DFT results

crystal  symmetry  experiment  method  mean atomic volume [Å3/atom]
manganese(III) fluoride  Pm$\bar{3}$m, no. 221  MnF3 (C2/c): volume 12.55 Å³/atom (diffraction)  r²SCAN+U  14.1
Zr$_{2}$Fe$_{2}$In  Cmmm, no. 65  -  DFT-r2SCAN  18.2
Cu(SeO$_{2}$)$_{2}$(AsF$_{6}$)$_{2}$  C2, no. 5  -  DFT-r2SCAN  14.4
RbNa2CuO2  I4mm  -  DFT-r2SCAN  17.2
MnIr$_{2}$Te$_{6}$  C2/m, no. 12  -  DFT-r2SCAN  25.2
Rb$_{4}$Ce$_{3}$ThS$_{8}$  R$\bar{3}$m, no. 166  -  r²SCAN+rVV10  29.3
C12H19BiN2O4S  Pc  -  r²SCAN+rVV10  10.2
Zr3NbCu2  P4/mmm  -  DFT-r2SCAN  18.4
RbBa$_{2}$BiO  P4/mmm, no. 123  -  r²SCAN+rVV10  32.1
LaMgGa4  P6/mmm  -  DFT-r2SCAN  20.4
SrLu$_{2}$F$_{8}$  C2/m, no. 12  -  DFT-r2SCAN  12.7
ordered Sr$_{0.5}$Ca$_{0.5}$Zn  Fm$\bar{3}$m, no. 225  -  DFT-r2SCAN  26.9
LuFe$_{4}$B  P6/mmm, no. 191  -  DFT-r2SCAN  12.7
MgMn$_{4}$O$_{8}$  R$\bar{3}$m, no. 166  -  r²SCAN+U  11.4
Te$_{2}$Se  P6$_{3}$/mmc, no. 194  -  r²SCAN+rVV10  28.4
Cs$_{2}$KHgCl$_{5}$  Cmc2$_{1}$, no. 36  -  r²SCAN+rVV10  32.9